| Formula | Symmetry | System | lab value | Theory | Remark | Result |
|---|---|---|---|---|---|---|
| MnCoAlSi | F-43m | - | - | vdW-DF-C09 | - | formation energy per atom -0.46 eV/atom |
| aluminum antimonide AlSb | - | - | Poisson's ratio 0.268 (isotropic average of measured elastic constants), Knoop hardness 413 kgf/mm² (zincblende, 300 K), longitudinal speed of sound 4.91 km/s, transverse speed of sound 2.84 km/s, Debye temperature 292 K (referred to 0 K) | DFT-PBE | - | ν_H 0.257; H_V (empirical estimate) 4.345 GPa; longitudinal acoustic velocity (polycrystalline average) 4.640 km s⁻¹; transverse sound velocity v_t of the polycrystalline aggregate 2.655 km s⁻¹; Debye characteristic temperature from elastic data 281.8 K |
| lutetium lanthanum ruthenium silicide LuLaRu₆Si₄ | P6/mmm, hexagonal | ε_biax = -2% in the (0001) plane | - | PET-OMAD-S (machine-learned potential) | - | mean atomic volume 15.6 A^3/atom |
| α-quartz SiO2 | P3221 | +1% uniaxial strain along [1-100] | unstrained SiO2 (P3221): highest zone-centre phonon 1157 cm⁻¹ (1.5 K, infrared reflectivity fit) | rigid-ion Morse (force field) | without LO-TO splitting | highest-frequency Γ mode without LO–TO splitting 1052 cm^-1 |
| CeMg2Si2-type BaPd₂As₂ | - | - | - | SCAN | doubtful: it includes the strain energy of another functional's geometry | formation energy per atom -0.87 eV/atom |
| Sn2Ge2SeTe3 | Cm | -0.75% uniaxial strain along [001] | - | DFT-PBE | - | E_strain 0.194 meV atom⁻¹; tension-positive uniaxial stress -0.230 GPa |
| potassium silver selenide KAg₃Se₂ | C2/m, monoclinic | ε_biax = +1.6% in the (010) plane | - | DFT-PBEsol | - | d_max from Se to its first coordination shell 2.730 Å; strain perpendicular to the (010) plane -1.091 % |
| Sc2InGaO6 | P-3m1 | -1% biaxial strain in the (0001) plane | - | DFT-PBEsol | - | strain perpendicular to the (0001) plane 0.634 % |